{"compound": "MgTiO2F2", "space_group": "Cmmm", "method": "HSE06", "frequency of the highest optical mode at Γ calculated with the HSE06 hybrid functional, neglecting LO–TO splitting [1/cm]": 751}
{"compound": "InSbS", "space_group": "Pnma", "method": "HSE06+D3", "remark": "relaxed again to a volume 8% smaller than its try's", "frequency of the highest optical mode at Γ calculated with the HSE06 hybrid functional, neglecting LO–TO splitting [1/cm]": 290, "strongest IR line intensity normalized to the sum of all IR intensities, calculated with HSE06 [%]": 36, "HSE06 IIR of the most intense line [km/mol per formula unit]": 399, "HSE06 total integrated infrared absorption intensity per unit volume [km/mol per Å³]": 14.31}
{"compound": "NaCoPtO4", "space_group": "Pmmn", "method": "HSE06", "frequency of the highest optical mode at Γ calculated with the HSE06 hybrid functional, neglecting LO–TO splitting [1/cm]": 669, "HSE06 IIR of the most intense line [km/mol per formula unit]": 842, "HSE06 total integrated infrared absorption intensity per unit volume [km/mol per Å³]": 39.29, "strongest IR line intensity normalized to the sum of all IR intensities, calculated with HSE06 [%]": 26, "HSE06 frequency of the most intense IR mode [1/cm]": 612}
{"compound": "Co2RhS4", "space_group": "Imma", "method": "HSE06", "frequency of the highest optical mode at Γ calculated with the HSE06 hybrid functional, neglecting LO–TO splitting [1/cm]": 410, "HSE06 IIR of the most intense line [km/mol per formula unit]": 160, "HSE06 total integrated infrared absorption intensity per unit volume [km/mol per Å³]": 5.08, "strongest IR line intensity normalized to the sum of all IR intensities, calculated with HSE06 [%]": 27, "HSE06 frequency of the most intense IR mode [1/cm]": 389}
{"compound": "NaAg2TaSeS3", "space_group": "Pmn21", "method": "HSE06", "frequency of the highest optical mode at Γ calculated with the HSE06 hybrid functional, neglecting LO–TO splitting [1/cm]": 430, "HSE06 IIR of the most intense line [km/mol per formula unit]": 601, "HSE06 total integrated infrared absorption intensity per unit volume [km/mol per Å³]": 9.64, "strongest IR line intensity normalized to the sum of all IR intensities, calculated with HSE06 [%]": 30, "HSE06 frequency of the most intense IR mode [1/cm]": 405}
{"compound": "BaMn2VO4(AsO4)", "space_group": "R3", "method": "HSE06", "frequency of the highest optical mode at Γ calculated with the HSE06 hybrid functional, neglecting LO–TO splitting [1/cm]": 968, "HSE06 IIR of the most intense line [km/mol per formula unit]": 3555, "HSE06 total integrated infrared absorption intensity per unit volume [km/mol per Å³]": 47.63, "strongest IR line intensity normalized to the sum of all IR intensities, calculated with HSE06 [%]": 42, "HSE06 frequency of the most intense IR mode [1/cm]": 741}
{"compound": "Y6BeI12", "space_group": "Pm", "method": "HSE06+D3", "remark": "relaxed again to a c axis 6% shorter than its try's", "frequency of the highest optical mode at Γ calculated with the HSE06 hybrid functional, neglecting LO–TO splitting [1/cm]": 599, "strongest IR line intensity normalized to the sum of all IR intensities, calculated with HSE06 [%]": 27, "HSE06 IIR of the most intense line [km/mol per formula unit]": 402, "HSE06 total integrated infrared absorption intensity per unit volume [km/mol per Å³]": 2.37, "HSE06 frequency of the most intense IR mode [1/cm]": 599}
{"compound": "BaPrCuS3", "space_group": "Cmcm", "method": "HSE06", "frequency of the highest optical mode at Γ calculated with the HSE06 hybrid functional, neglecting LO–TO splitting [1/cm]": 308, "HSE06 IIR of the most intense line [km/mol per formula unit]": 741, "HSE06 total integrated infrared absorption intensity per unit volume [km/mol per Å³]": 14.94, "strongest IR line intensity normalized to the sum of all IR intensities, calculated with HSE06 [%]": 33, "HSE06 frequency of the most intense IR mode [1/cm]": 175}
{"compound": "CS2", "space_group": "Cmce", "measured": "highest zone-centre phonon 1530 cm⁻¹ (ATR infrared)", "method": "HSE06+D3", "frequency of the highest optical mode at Γ calculated with the HSE06 hybrid functional, neglecting LO–TO splitting [1/cm]": 1592, "strongest IR line intensity normalized to the sum of all IR intensities, calculated with HSE06 [%]": 75, "HSE06 IIR of the most intense line [km/mol per formula unit]": 1132, "HSE06 total integrated infrared absorption intensity per unit volume [km/mol per Å³]": 19.64, "HSE06 frequency of the most intense IR mode [1/cm]": 1535}
{"compound": "CuCd2InS4", "space_group": "I-4", "method": "HSE06", "frequency of the highest optical mode at Γ calculated with the HSE06 hybrid functional, neglecting LO–TO splitting [1/cm]": 322, "HSE06 IIR of the most intense line [km/mol per formula unit]": 1027, "HSE06 total integrated infrared absorption intensity per unit volume [km/mol per Å³]": 11.15, "strongest IR line intensity normalized to the sum of all IR intensities, calculated with HSE06 [%]": 49, "HSE06 frequency of the most intense IR mode [1/cm]": 230}
{"compound": "BaAgCrTeO6", "space_group": "F-43m", "method": "HSE06", "frequency of the highest optical mode at Γ calculated with the HSE06 hybrid functional, neglecting LO–TO splitting [1/cm]": 816}
{"compound": "AlSBr", "space_group": "Pna21", "method": "HSE06+D3", "frequency of the highest optical mode at Γ calculated with the HSE06 hybrid functional, neglecting LO–TO splitting [1/cm]": 607, "strongest IR line intensity normalized to the sum of all IR intensities, calculated with HSE06 [%]": 44, "HSE06 IIR of the most intense line [km/mol per formula unit]": 363, "HSE06 total integrated infrared absorption intensity per unit volume [km/mol per Å³]": 10.08, "HSE06 frequency of the most intense IR mode [1/cm]": 507}
{"compound": "cubic AlN", "space_group": "F-43m", "measured": "AlN (F-43m): highest zone-centre phonon 646 cm⁻¹ (film, infrared spectroscopic ellipsometry)", "method": "HSE06", "frequency of the highest optical mode at Γ calculated with the HSE06 hybrid functional, neglecting LO–TO splitting [1/cm]": 665, "Raman scattering efficiency of the strongest peak above 50 cm⁻¹ (HSE06) [10⁻⁹ per cm and steradian]": 48.6, "HSE06 differential Raman cross section per unit volume summed over all non-LO lines above 50 cm⁻¹ [10⁻⁹ per cm and steradian]": 48.6, "area of the most intense Raman band as a percentage of the total spectral area (HSE06) [%]": 100, "ω of the strongest Raman mode in HSE06 [1/cm]": 665}
{"compound": "CaHf2O2N2", "space_group": "R-3m", "method": "HSE06", "frequency of the highest optical mode at Γ calculated with the HSE06 hybrid functional, neglecting LO–TO splitting [1/cm]": 776, "HSE06 IIR of the most intense line [km/mol per formula unit]": 3639, "HSE06 total integrated infrared absorption intensity per unit volume [km/mol per Å³]": 75.01, "strongest IR line intensity normalized to the sum of all IR intensities, calculated with HSE06 [%]": 48, "HSE06 frequency of the most intense IR mode [1/cm]": 569}
{"compound": "ZnHf2N2S2", "space_group": "R-3m", "method": "HSE06", "frequency of the highest optical mode at Γ calculated with the HSE06 hybrid functional, neglecting LO–TO splitting [1/cm]": 616, "HSE06 IIR of the most intense line [km/mol per formula unit]": 4176, "HSE06 total integrated infrared absorption intensity per unit volume [km/mol per Å³]": 76.96, "strongest IR line intensity normalized to the sum of all IR intensities, calculated with HSE06 [%]": 52, "HSE06 frequency of the most intense IR mode [1/cm]": 533}
{"compound": "Sr3BP3", "space_group": "P63/m", "method": "HSE06", "frequency of the highest optical mode at Γ calculated with the HSE06 hybrid functional, neglecting LO–TO splitting [1/cm]": 631, "HSE06 IIR of the most intense line [km/mol per formula unit]": 1579, "HSE06 total integrated infrared absorption intensity per unit volume [km/mol per Å³]": 18.54, "strongest IR line intensity normalized to the sum of all IR intensities, calculated with HSE06 [%]": 45, "HSE06 frequency of the most intense IR mode [1/cm]": 631}
{"compound": "AgHgCdInS4", "space_group": "Pc", "method": "HSE06", "frequency of the highest optical mode at Γ calculated with the HSE06 hybrid functional, neglecting LO–TO splitting [1/cm]": 320, "HSE06 IIR of the most intense line [km/mol per formula unit]": 476, "HSE06 total integrated infrared absorption intensity per unit volume [km/mol per Å³]": 11.59, "strongest IR line intensity normalized to the sum of all IR intensities, calculated with HSE06 [%]": 20, "HSE06 frequency of the most intense IR mode [1/cm]": 203}